Simulation summary

With MACE-MPA-0 (machine-learned potential), we obtain for InGa4N3Bi2 in R3m a volume of 19 Å³/atom.

With rVV10, we obtain for C4N5S3 in P-1 (+1% strain applied along the [010] axis) a volume of 14 Å³/atom. As measured, unstrained C4N5S3 (P-1) has a volume of 14.26 Å³/atom (293 K, diffraction).

Calculations on Cu2V in Immm with HSE06 hybrid DFT yield a volume of 12 Å³/atom.

With DFT (PBEsol), we obtain for Pd2LaBaP2 in P-3m1 (-1.2% isotropic strain within the (0001) plane) a volume of 22 Å³/atom.